Calculated properties

Calculations on C40 chromium disilicide(0001) (space group P6_222, #180) with HSE06, as a correction to r2SCAN+rVV10 yield an ionization energy I from DFT-HSE06 of 4.15 eV and a HSE06 electron affinity of 2.77 eV.
With the study of doping limits (r2SCAN, against HSE06's band edges), we obtain for Na3Ca2SbS6 (space group C2/m, #12) a p-type pinning level E_pin − E_VBM of 0.93 eV and an n-type Fermi-level pinning position below the conduction band edge of 0.102 eV.
Calculations on an isolated Ge impurity in titanium iridium silicide (TiIrSi) (space group Pnma, #62) with r2SCAN yield an enthalpy of solution of Ge of -0.43 eV, a solution energy of Ge referenced to its chemical potential at saturation of 0.02 eV and a relaxation volume of the Ge solute of 2.4 Å³.
With an optimally tuned hybrid with spin-orbit coupling, we obtain for ordered GeSe0.5S0.5 (space group P2_1/m, #11) a computed band gap of 1.57 eV. When GeSe0.5S0.5 (alloy, Pnma) is measured, the band gap is 1.38 eV (polarised absorption and photoreflectance).
Calculations on palladium indium tin selenide (PdIn31Sn16Se16) (space group P2, #3) with r2SCAN+rVV10 yield an elastic shear modulus of 17 GPa and a Young's modulus of 44 GPa.
Calculations on Na2Pb(BO3)2(0001) (space group R-3, #148) with the study of adsorption in HSE06+D4 (starting from r2SCAN's structures) yield an adsorption energy E_ads of OH calculated using HSE06 with the D4 dispersion correction of 2.36 eV.
Calculations on ZrMo2O8 (space group P-3m1) (scheme: MBD-FI, parts: layers) with HSE06+MBD-FI yield an interlayer binding energy (HSE06+MBD-FI) of 27.7 meV/Å².
With r2SCAN+rVV10, we obtain for lanthanum platinum germanide (La2Pt3Ge) (space group Pmm2, #25) a net spin moment of 0.00 Bohr magnetons per atom.
With band alignment (HSE06, as a correction to r2SCAN+rVV10), we obtain for the (100) surface of SnSe (space group Pnma) a HER driving force of conduction-band electrons at pH 7 from HSE06 of 0.42 eV, a HSE06 driving force for water oxidation at pH 7 of -0.89 eV and a HSE06 limiting driving force for water splitting at pH 7 on the most stable surface of -0.89 eV.
Calculations on zirconium titanium oxide (ZrTi2O6) (space group P1, #1) with HSE06 yield a computed band gap of 4.44 eV.
With r2SCAN+rVV10, we obtain for the (01-12) facet of palladium hafnium fluoride (PdHfF6) (space group R-3, #148) a semi-local DFT electron affinity (EA) of 5.86 eV and an IE (semilocal DFT) of 8.44 eV.
Calculations on tellurium pentoxide (space group P2_1, #4) with r2SCAN yield a compression modulus of 52 GPa.
Calculations on CdI2-type germanium ditelluride(01-12) with r2SCAN+rVV10 yield a surface formation energy of 0.18 J/m2.
Calculations on bismuth diselenide (space group C2/m, #12) with HSE06 yield a computed minimum direct energy gap of 1.20 eV and a computed band gap including spin-orbit coupling of 0.65 eV.
Calculations on tantalum aluminum boride (TaAlB4) (space group P6/mmm, #191) with r2SCAN yield a computed band gap of 0.00 eV.
Calculations on the (110) facet of calcium indium antimonide (Ca5In2Sb6) (space group Pbam, #55) with r2SCAN (remark: may be polar) yield a surface formation energy of 0.61 J/m2.
With r2SCAN+rVV10, we obtain for zirconium nickel arsenide (Zr2NiAs2) (space group P6_3/mmc, #194) a compression modulus of 151 GPa.
Calculations on Zr26PtP27 (space group Fm-3m) with PBEsol yield a net spin moment of 0.00 Bohr magnetons per atom.
Calculations on interstitial H in Ir3Si5 (space group P21/c) with r2SCAN, against HSE06's band edges yield an EC − ED of 0.64 eV, a trap depth of the deepest defect level, relative to the nearest band edge of 0.64 eV, an acceptor level position above Ev of 0.86 eV and a formation energy of H_i⁺ at the VBM of 0.79 eV.
With r2SCAN, we obtain for ordered Cd0.25Zn0.75O (space group P3m1, #156) an ion-clamped dielectric constant (r²SCAN) of 5.27.
Calculations on a Li-on-Pb substitution (Li_Pb) in ordered PbZr0.8Ti0.2O3 (space group Cm, #8) with the study of a defect (r2SCAN, against HSE06's band edges, with one trapped carrier's self-interaction removed) yield a defect formation energy at mid-gap under the most favorable growth conditions of 0.46 eV.
Calculations on intermetallic LaPt4Zn6 (space group P-6m2, #187) with r2SCAN yield a calculated density of 11.69 g/cm^3, a ΔE vs. competing phases of 23 meV atom⁻¹, an energy of cohesion of 3.89 eV atom⁻¹ and a density of states at the Fermi level of 0.27 per eV per atom.
Calculations on erbium zinc germanide (Er2ZnGe3) (space group P6/mmm, #191) with r2SCAN (remark: 4f moments left out) yield a net spin moment of 0.00 Bohr magnetons per atom.
With HSE06, we obtain for lithium zinc orthogermanate (space group Pc, #7) a computed minimum direct energy gap of 5.12 eV and a computed band gap including spin-orbit coupling of 5.12 eV.
Calculations on Zr2ON2 (space group C2/m) with r2SCAN yield a cell volume per atom of 12.2 Å3/atom.
Calculations on indium tantalum oxide (InTa3O9) (space group C2/c, #15) with HSE06 yield a HSE06 Fermi surface complexity factor for electrons of 1.9, a HSE06 conduction-band effective mass in the light-mass direction of 1.76 mₑ, a me* (HSE06, heaviest direction) of 5.43 mₑ, a smallest HSE06 direct gap between the first and second conduction bands near the band edge of 0.16 eV, an assured electron Fermi-surface complexity factor Nv*K* at the HSE06 level of 1 and an assured electron DOS mass mde calculated with the HSE06 hybrid functional of 2.59 mₑ.
With RPBE, we obtain for the (101) surface of YPd2Ga (space group Pnma) (remark: on (101), next to Pd and Y) a RPBE energy of H2S fragments coadsorbed on neighboring sites of -1.73 eV.
With r2SCAN+rVV10, we obtain for the (130) surface of Bi3SiS6 (space group Cmc21) (remark: perhaps lowered by a distortion) a surface formation energy of 0.26 J/m2.
With r2SCAN, we obtain for tantalum tungsten nitride (Ta2W3N6) (space group P6_3/mcm, #193) a calculated density of 13.82 g/cm^3, a ΔE vs. competing phases of 116 meV atom⁻¹, an energy of cohesion of 6.95 eV atom⁻¹ and a density of states at the Fermi level of 0.32 per eV per atom.
With r2SCAN, we obtain for barium indium oxide (Ba3In2O6) (space group Pmc2_1, #26) a calculated density of 6.63 g/cm^3, a ΔE vs. competing phases of 107 meV atom⁻¹ and an energy of cohesion of 4.85 eV atom⁻¹.
With r2SCAN+rVV10, we obtain for Ga2SiI8 (space group C2/m, #12) a net spin moment of 0.00 Bohr magnetons per atom.
Calculations on an isolated Zr impurity in hcp hafnium metal (space group P6_3/mmc, #194) with r2SCAN yield a heat of solution of zirconium on the hafnium sublattice of 0.03 eV, an E_sol(Zr_Hf) at the solubility limit of 0.07 eV and a misfit volume of substitutional zirconium on the hafnium sublattice of 1.1 Å³.